orthorhombic ordered PbSbO2Br0.5Cl0.5 (Amm2, No. 38), +1.6% [001] uniaxial strain
functional: HSE06
calculated smallest direct gap: 2.903 eV

hexagonal close-packed Ar, under 8 GPa
functional: HSE06+D3
calculated smallest direct gap: 11.28 eV
expt.: Ar (Fm-3m) at ambient pressure: optical gap 12.06 eV (n=1 exciton in vacuum-ultraviolet absorption)

trigonal KPdO6Br (P312, No. 149)
functional: LDA
calculated smallest direct gap: 1.603 eV

tetragonal ordered Cs0.5Rb0.5CaSb (P4mm, No. 99)
functional: PBEsol
calculated smallest direct gap: 1.615 eV

orthorhombic B3AlP3As (Amm2, No. 38), under 3 GPa
functional: HSE12
calculated smallest direct gap: 1.014 eV

tetragonal AgPbSeF (P4/nmm, No. 129)
functional: HISS
calculated smallest direct gap: 2.740 eV

rhombohedral RbInO2 (R-3m, No. 166), using the KInO2 cell parameters
functional: CAM-B3LYP
calculated smallest direct gap: 7.323 eV

rhombohedral BeCd2Zn5Se8 (R3m, No. 160)
functional: r2SCAN0+SOC
calculated smallest direct gap: 2.759 eV